Task: estimate the r2SCAN result for ZnBe2Si3N6 (Pm).
Answer: r2SCAN high-frequency relative permittivity 4.49

Q: What does r2SCAN give for bismuth niobate (BiNbO4) (Pnna, no. 52)?
A: The r2SCAN high-frequency relative permittivity is 5.54.

Q: What does r2SCAN give for lanthanum fluoride (LaF3) (P-3m1, no. 164)?
A: The r2SCAN high-frequency relative permittivity is 2.32.

Task: estimate the r2SCAN result for spinel Y2MgS4 (Fd-3m, no. 227).
Answer: r2SCAN high-frequency relative permittivity 4.91

Q: What does r2SCAN give for Ca2SnS4 (Fd-3m, no. 227)?
A: The r2SCAN high-frequency relative permittivity is 5.16.

In the lab, SrO (Fm-3m) shows an electronic permittivity of 3.31 (square of refractive index, labelled sodium D line).
Task: estimate the r2SCAN result for SrO (P63/mmc).
Answer: r2SCAN high-frequency relative permittivity 3.16

As measured, MgSe (rock-salt, Fm-3m) has an electronic permittivity of 5.95.
Task: estimate the r2SCAN result for NiAs-type magnesium selenide (P6_3/mmc, no. 194).
Answer: r2SCAN high-frequency relative permittivity 5.85

Task: estimate the r2SCAN result for SZO (SrZrO3) (Pnma, no. 62).
Answer: r2SCAN high-frequency relative permittivity 4.25

Task: estimate the r2SCAN result for Na8CdIn6TiS16 (P2/m).
Answer: r2SCAN high-frequency relative permittivity 5.96

Q: What does r2SCAN give for scheelite-type lutetium orthovanadate (I4_1/a, no. 88)?
A: The r2SCAN high-frequency relative permittivity is 4.84.

Q: What does r2SCAN give for Mg2NbN3 (Imm2)?
A: The r2SCAN high-frequency relative permittivity is 7.84.

Q: What does r2SCAN give for Zn2Ti3O8 (P2_1/c, no. 14)?
A: The r2SCAN high-frequency relative permittivity is 4.32.

Experiment gives AlPO4 (P3221) an electronic permittivity of 2.35 (along c, optical value quoted from Weber's handbook).
Task: estimate the r2SCAN result for aluminium phosphate (AlPO4) (I4_1/amd, no. 141).
Answer: r2SCAN high-frequency relative permittivity 3.05

Q: What does r2SCAN give for barium disulfide (BaS2) (I4/mcm, no. 140)?
A: The r2SCAN high-frequency relative permittivity is 5.03.

Task: estimate the r2SCAN result for Cs2Ba3Bi4 (Pnma, no. 62).
Answer: r2SCAN high-frequency relative permittivity 9.00

Measurements on CaSO4 (anhydrite, Cmcm) find an electronic permittivity of 2.5 (polycrystal, optical frequencies).
Q: What does r2SCAN give for CaSO4 (Cm)?
A: The r2SCAN high-frequency relative permittivity is 2.01.

Q: What does r2SCAN give for Cs4Cu3AuTe14Se2 (P1, no. 1)?
A: The r2SCAN high-frequency relative permittivity is 11.08.

Q: What does r2SCAN give for LaMoN3 (C2/c)?
A: The r2SCAN high-frequency relative permittivity is 7.18.

Task: estimate the r2SCAN result for Au3VO4 (P-3m1, no. 164).
Answer: r2SCAN high-frequency relative permittivity 5.68

Experimentally, MgAl2O4 (Fd-3m) has an electronic permittivity of 2.96 (square of refractive index).
Q: What does r2SCAN give for magnesium aluminate (MgAl2O4) (Pmn2_1, no. 31)?
A: The r2SCAN high-frequency relative permittivity is 2.59.

When In2Se3 (phase not stated) is measured, the electronic permittivity is 9.53.
Task: estimate the r2SCAN result for indium(III) selenide (In2Se3) (R3m, no. 160).
Answer: r2SCAN high-frequency relative permittivity 7.23

Task: estimate the r2SCAN result for Sc2Ge2TeF13 (P-1, no. 2).
Answer: r2SCAN high-frequency relative permittivity 2.57

Task: estimate the r2SCAN result for orthorhombic GeS2 (Fdd2).
Answer: r2SCAN high-frequency relative permittivity 4.84

Task: estimate the r2SCAN result for InAlSb2 (P-4m2).
Answer: r2SCAN high-frequency relative permittivity 11.98